Calculated properties

Within HSE06 hybrid DFT, the (010) surface of La4GeP2 (space group Cmcm) (13.7 Å film) is found to have a computed bandgap of 0.0 eV.
a KLi2Sb(010) slab (space group Pmmn) (slab thickness = 14.0 Å) was studied in r²SCAN+rVV10, where its computed bandgap equals 1.4 eV.
Ti2NiAl (space group I4/mmm) was studied in DFT (PBEsol), where its computed bandgap equals 0.0 eV.
The (11-20) surface of HfTa3C2As2 (space group P3m1) (8.3 Å film) was studied in DFT (PBEsol), where its computed bandgap equals 0.0 eV.
a V5GaAl2(100) slab (space group I4/mmm) (slab thickness = 5.5 Å) was studied in DFT (PBEsol), where its computed bandgap equals 0.0 eV.
AgF2 (space group I4/mcm) was studied in HISS+SOC, where its computed bandgap equals 1.3 eV. Measurements on AgF2 (alpha-AgF2, Pbca) find a band gap of 2.2 eV (ceramic, spectroscopic ellipsometry).
RhCo4Al5 (space group P4/mmm) was studied in DFT (PBEsol), where its computed bandgap equals 0.0 eV.
Cs2CdGeTe4 (space group I-42m) was studied in r²SCAN+D3(BJ), where its computed bandgap equals 1.0 eV.